Computed values

Q: What does DFT (LDA) give for the (110) surface of UNi2In [Fm-3m] (9.0 Å film)?
A: The net moment is 0.4 μB per atom.

Q: What does DFT-r2SCAN give for the (100) surface of Sc2NbSi2 [P4/mbm] (13.7 Å film)?
A: The surface energy is 2.2 J/m².

Task: estimate the DFT-HSE06 result for Br substituting for Si in β-MoSi2 [P6222] (1 in 18) (remark: doubtful: it includes the strain energy of another functional's geometry).
Answer: substitution energy 6.0 eV

Task: estimate the DFT-HSE06 result for neutral Va_Sb (site 4 of 4) in AlGa4InSb6 [#8] (36-atom supercell).
Answer: computed widest gap near the Fermi level 0.311 eV and computed gap between filled and empty levels 0.000 eV

Q: What does DFT-PBEsol give for Si substituting for Al in NbPd2Al [P4/mmm] (1 in 8) (remark: doubtful: the average over energy may be far from the value at the Fermi level itself, and can even change the other way)?
A: The density of states within about 0.4 eV of the Fermi level is 0.612 states/eV per atom.

Q: What does BEEF-vdW give for Ni7Zr2 [#12] (remark: doubtful: it includes the strain energy of another functional's geometry)?
A: The energy of formation is -0.4 eV per atom.
Experiment gives it a formation enthalpy of -365.4 kJ/mol (298 K, direct synthesis calorimetry).

Q: What does PBE0 give for GeSnSeTe [#8] (remark: doubtful: the result may have an error that comes from the set-up or the analysis)?
A: The computed band gap is 1.0 eV.

Task: estimate the r2SCAN+SOC result for the (010) surface of Ba2CN2I2 [#12] (4.7 Å thick layer).
Answer: electron affinity 1.7 eV

Task: estimate the DFT-r2SCAN result for the (110) surface of MoTa2 [#139] (6.8 Å thick layer).
Answer: work function 4.7 eV

Q: What does r2SCAN-L give for a neutral Ba vacancy (site 2 of 2) in Ba3Fe2SnO9 [P4/mmm] (30-atom cell, from the pure elements) (remark: doubtful: it includes the strain energy of another functional's geometry)?
A: The defect formation energy is 8.9 eV.

Q: What does vdW-DF-C09 give for Si_In in In3Mg4 [#176] (5.56% Si doping)?
A: The density of states within about 0.4 eV of the Fermi level is 0.407 states/eV per atom.

Q: What does DFT-HSE06 give for the (110) surface of MgGeN2 [I-42d] (8.3 Å film)?
A: The surface energy is 1.9 J/m².

Q: What does DFT-r2SCAN give for Ga2SeTe2 [#9]?
A: The lattice constant a is 12.45 Å, the lattice constant b is 7.106 Å and the lattice constant c is 7.971 Å.

Task: estimate the PET-OMAD-S (machine-learned potential) result for Hf_Ti in Ti3MgN [#166] (on 1 of 21 sublattice sites).
Answer: substitution energy 0.2 eV

Task: estimate the DFT (LDA) result for Cu2LiNaRb2As2 [#6].
Answer: mean electron mass 0.22 electron masses

Q: What does DD-r2SCANH give for neutral Va_Rb (7-fold site) in MnRbO2 [#2] (24-atom supercell) (remark: not the ground state)?
A: The computed widest gap near the Fermi level is 3.412 eV, the computed gap between filled and empty levels is 3.412 eV, the net spin moment of the cell is 23 μB and the largest spin moment on one atom is 3.490 μB.